First-principles data

Compound & Symmetry & Case & Theory & Remark & Result & experiment \\
\hline
Ca$_2$PbMoO$_6$ & R3 & - & a learned potential, harmonic, on a structure that the potential relaxed and DFT didn't & - & lowest Γ-point optical phonon frequency from a machine-learned potential (negative if imaginary) 94 cm-1; highest zone-centre mode wavenumber from an ML force field neglecting LO/TO splitting 798 cm-1; minimum phonon frequency over cell-doubling q-points with a machine-learned interatomic potential (negative values denote imaginary frequencies) 53 cm-1; largest imaginary phonon frequency from a machine-learning potential (given as negative, 0 if none) 0 cm-1; highest phonon frequency from a machine-learned interatomic potential 831 cm-1; first moment of the normalised phonon DOS from a machine-learned potential 326 cm-1 & - \\
KFeSe$_2$ & I$\bar{4}$2d & - & DFT-r2SCAN & - & mean atomic volume 28.9 A^3/atom & - \\
NiPdSb2 & P-3m1 & - & DFT-r2SCAN & - & formation energy per atom -0.34 eV per atom & - \\
Cu$_2$TeI & P4mm & - & r2SCAN+rVV10 & - & formation energy per atom -0.12 eV per atom & - \\
NaCdAsTe3 & R3m & - & DFT-r2SCAN & - & total magnetic moment per atom 0.00 μB/atom & - \\
CsCuS$_2$ & Cmcm & temperature: 300 & PET-MAD, anharmonic (SCPH), static frequency at 300 K, on a structure that the potential relaxed and DFT didn't & - & lowest static optical phonon frequency at Γ (SCPH, ML potential, 300 K) -14 cm-1 & - \\
zircon-type TbVO$_4$ & - & - & DFT-r2SCAN & - & mean atomic volume 13.4 A^3/atom & volume = 13.44 Å³/atom (diffraction) \\
Sr$_3$PtZn$_2$Ge$_3$ & P$\bar{6}$m2 & - & r2SCAN+rVV10 & - & formation energy per atom -0.70 eV per atom & - \\
TiGePo & R$\bar{3}$m & - & r2SCAN+rVV10 & - & total magnetic moment per atom 0.00 μB/atom & - \\
chalcopyrite TlCuS2 & I-42d & - & r2SCAN+rVV10 & only rough, in a semimetal & second-highest principal plasma energy divided by the highest 1 & - \\
Sr2MgCd2 & C2/m & - & DFT-r2SCAN & - & photon-energy span of the hyperbolic band 0.00 eV; metric chroma (C*) 3; lightness L* 85; a* -1; CIELAB b* 3; minimum plasma energy over polarizations 2.99 eV & - \\
Ac$_3$Ge$_2$S$_3$ & I4/mmm & - & r2SCAN+rVV10 & - & total magnetic moment per atom 0.00 μB/atom & - \\
Cs$_3$VO$_4$ & I$\bar{4}$3m & - & r2SCAN+rVV10 & - & total magnetic moment per atom 0.00 μB/atom & - \\
Sc$_4$N$_3$S & R$\bar{3}$m & - & DFT-PBEsol & - & phonon contribution to the resistivity at T = 300 K along the best-conducting axis 11.96 μΩ-cm; electrical resistivity anisotropy ratio (max/min) 9.54; phonon contribution to the electrical resistivity at 77 K (Ziman formula) 0.59 μΩ-cm; phonon-limited TCR at 300 K 0.50 % per K; Drude relaxation time at 300 K 24.4 fs; PBEsol plasma energy 3.43 eV & - \\
Na$_2$C$_2$O$_4$ & Fddd & - & DFT-r2SCAN & - & ω$_{max}$(Γ) without LO-TO splitting 1634 cm-1; wavenumber of the most intense Raman band in the 120–400 cm⁻¹ region 147 cm-1; absolute Raman efficiency of the dominant line in the 120–400 cm⁻¹ window 24.9 10⁻⁹ per cm and steradian; total Raman dS/dΩ (non-LO modes, 120–400 cm⁻¹) 66.0 10⁻⁹ per cm and steradian; peak area of the strongest Raman mode in the 120–400 cm⁻¹ region normalized to the area of the entire spectrum 17 % & Na2C2O4 (P21/c): highest zone-centre phonon = 1643 cm⁻¹ (Raman microprobe) \\
BaGe$_3$ & P6$_3$/mmc & - & DFT-r2SCAN & - & photon-energy span of the hyperbolic band 1.34 eV; metric chroma (C*) 1; lightness L* 77; a* 0.00; CIELAB b* -1; minimum plasma energy over polarizations 2.64 eV & - \\
Ba$_3$P$_6$O$_6$N$_8$ & P$\bar{3}$ & - & DFT-HSE06 & - & calculated band-gap energy 6.02 eV & - \\
AlHS & P3m1 & - & DFT-r2SCAN & - & electron effective mass m* 0.53 m0 & - \\
NaHf$_2$S$_4$ & P2/m & - & r2SCAN, from the optical spectrum & - & ω$_p$,intra 3.19 eV & - \\
I$_2$O$_5$ & Pbcn & - & DFT-HSE06 & - & calculated minimum direct energy gap 3.89 eV; calculated band gap with SOC 3.73 eV & - \\
La$_2$SnS & P6$_3$/mmc & - & r2SCAN+rVV10 & - & ρ 5.96 g/cm^3; formation energy ΔE$_{cp}$ relative to the most competing phases 181 meV/atom; cohesive energy of the solid 5.27 eV per atom; DOS at the Fermi level 0.88 per eV per atom & - \\
CsCaLuF6 & F-43m & - & r2SCAN+rVV10 & - & frequency of the lowest-lying optic mode at the zone centre 82 cm-1; max. Gamma-point phonon frequency (incl. LO/TO splitting) 531 cm-1 & - \\
CaNiPH & P4/nmm & - & DFT-r2SCAN & - & ρ 3.84 g/cm^3; formation energy ΔE$_{cp}$ relative to the most competing phases 0 meV/atom; cohesive energy of the solid 3.95 eV per atom; DOS at the Fermi level 0.40 per eV per atom & - \\
PtTe & R$\bar{3}$m & - & DFT-PBEsol & - & electrical resistivity of a square nanowire 8 nm wide at 300 K 22.1 μΩ-cm & - \\
ThAu$_2$Si$_2$ & I4/mmm & - & anisotropic Eliashberg theory in PBEsol & - & superconducting transition temperature from anisotropic Eliashberg theory 0.3 K & - \\
schafarzikite-type MgSb$_2$O$_4$ & - & - & DFT-r2SCAN & - & ρ 5.11 g/cm^3; formation energy ΔE$_{cp}$ relative to the most competing phases -53 meV/atom; cohesive energy of the solid 4.51 eV per atom & density = 5.09 g/cm³ \\
Tl$_4$PbI$_6$ & P4/mnc & - & r2SCAN+rVV10 & - & calculated minimum direct energy gap 2.33 eV & Tl4PbI6 (Pbam): optical gap = 2.35 eV (at room temperature, from the optical absorption edge, on a crystal) \\
Nb$_2$Pd & I4/mmm & - & DFT-r2SCAN & - & mean atomic volume 17.2 A^3/atom & - \\
ScNi & Cmcm & - & DFT-r2SCAN & - & degree of current spin polarization (negative when minority-spin dominated) 0.0 % & - \\
HfB$_{12}$ & Fm$\bar{3}$m & - & DFT-r2SCAN & - & mean atomic volume 7.7 A^3/atom & - \\
VMoO$_5$(OH) & P1 & - & an optimally tuned hybrid (PBE-based) & - & tuned amount of Fock exchange in the short range 18.5 %; spread Ω of the Wannier function used in the optimal tuning 1.07 Å² & - \\
CaZnAsH & P3m1 & - & DD-r2SCANH with spin-orbit coupling & - & calculated band-gap energy 2.04 eV & - \\